DFT results

DFT-PBE gives SrTiO$_3$ (space group Amm2) a theoretical band gap of 2.01 eV. When SrTiO3 (perovskite) is measured, the band gap is 3.2 eV (approximate value).

PET-OMat-S (machine-learned potential) predicts that MgTa$_2$O$_6$ (space group P4$_2$/mnm) has a volume of 11.7 Å³/atom. Experimentally, it has a volume of 11.38 Å³/atom (diffraction).

DFT-PBEsol predicts that wurtzite CuCl (space group P6$_3$mc) has a shear modulus (Hill average) of 11.11 GPa, a Young's modulus (Hill average) of 31.44 GPa, an elastic constant C44 of 10.25 GPa, a transverse speed of sound in a polycrystal of 1.584 km/s and an elastic Debye temperature of 202.1 K. In experiments on CuCl (F-43m), the shear modulus is 8.9 GPa and the Young's modulus is 24.8 GPa. In experiments on CuCl (sphalerite, F-43m), the Debye temperature is 240 K (300 K). In experiments on CuCl (zincblende, F-43m), the transverse speed of sound is 1.456 km/s (Hill average from single-crystal stiffnesses, ultrasonic pulse).

MACE-MPA-0 (machine-learned potential) predicts that La$_2$CuTiO$_6$ (space group Fm$\bar{3}$m) has a volume of 12.3 Å³/atom.

PBEsol+SOC predicts that a nanosheet of ReSTe (remark: doubtful) has a work function of 4.68 eV.

DFT-PBEsol gives zincblende ZnS (space group F$\bar{4}$3m) (biaxial ε$_∥$ = +1%, (001) plane) an energy relative to the unstrained cell of 1.044 meV/atom and a mean in-plane stress, positive in tension of 0.898 GPa.

DFT-PBE gives Mo$_2$Ni (space group Fm$\bar{3}$m) a density of states within about 0.2 eV of the Fermi level of 1.245 states/eV per atom.

MACE-MPA-0+D3(BJ) (machine-learned potential) gives 3R-MoSSe (space group R3m) (biaxial ε$_∥$ = -2%, (0001) plane) (remark: without LO-TO splitting) a highest zone-center phonon of 441 cm-1. In experiments on MoSSe (Janus 2H-type monolayer, P3m1), the highest zone-centre phonon is 441 cm⁻¹ (monolayer, 298 K, Raman).

DFT-PBEsol predicts that CoNiSe$_2$ (space group P$\bar{3}$m1) has a lattice constant a of 3.613 Å, a lattice constant c of 5.085 Å, a density of 7.962 g/cm³, a mean distance to the nearest neighbour of 2.427 Å, a shortest distance from Co to its first shell of neighbours of 2.411 Å and a longest distance from Co to its first shell of neighbours of 2.542 Å.

Stillinger-Weber (force field) gives CdHgZn2S4 (space group P3m1) (P3m1 order with 40% unlike pairs) a volume of 22.2 Å³/atom.

GFN1-xTB (tight binding) predicts that SnSi$_5$ (space group Imm2) (biaxial ε$_∥$ = -1%, (001) plane) has a volume of 23.0 Å³/atom.

PET-OMat-S (machine-learned potential) predicts that Ti$_2$NbN$_3$ (space group P$\bar{3}$m1) has a volume of 10.1 Å³/atom.

PET-OMAD-S (machine-learned potential) gives W$_2$NbGe$_2$Si$_4$ (space group C2/m) a lowest optical phonon at the zone centre (negative if imaginary) of 148.5 cm⁻¹.

PBE+D2 gives Li$_2$HCl (space group R$\bar{3}$m) a theoretical band gap of 4.07 eV.

DFT-PBEsol gives a nanosheet of HfPtS$_2$Se$_2$ an electron affinity of 4.98 eV.

DFT-PBEsol predicts that Ag$_5$NiSn$_2$ (space group Pmmn) (remark: without LO-TO splitting) has a highest zone-center phonon of 179 cm-1.

DFT-PBE predicts that RuCuAl4 (space group P4/mmm) has a density of states within about 0.2 eV of the Fermi level of 0.348 states/eV per atom.

DFT-PBE predicts that wurtzite MgTe (space group P6$_3$mc) has a volume of 34.6 Å³/atom. When it is measured, the volume is 33.00 Å³/atom (diffraction).

PBE+D3(BJ) predicts that In3TeSeS (space group Cm) (at a pressure of 4.5 GPa) has a theoretical band gap of 0.27 eV.

DFT (LDA) gives Ge (space group Ia-3) a lowest optical phonon at the zone centre (negative if imaginary) of 74.38 cm⁻¹.

MACE-MPA-0 (machine-learned potential) predicts that Ru$_2$CoNi (space group R$\bar{3}$m) has a formation energy of 0.19 eV/atom.

DFT (LDA) predicts that φ-AgIn$_2$ (biaxial ε$_∥$ = +1.6%, (001) plane) (remark: doubtful: the k-mesh, or the interpolation on it, may be too coarse) has a density of states within about 0.2 eV of the Fermi level of 0.394 states/eV per atom, an energy relative to the unstrained cell of 2.933 meV/atom and a mean in-plane stress, positive in tension of 1.067 GPa.

DFT-PBEsol predicts that MgMnGe$_2$N$_4$ (space group Cm) has a theoretical band gap of 0.00 eV.

MACE-MPA-0 (machine-learned potential) gives Fe$_2$Ni$_3$ (space group R$\bar{3}$m) (biaxial ε$_∥$ = -0.75%, (0001) plane) an energy relative to the unstrained cell of 1.511 meV/atom and a mean in-plane stress, positive in tension of -2.870 GPa.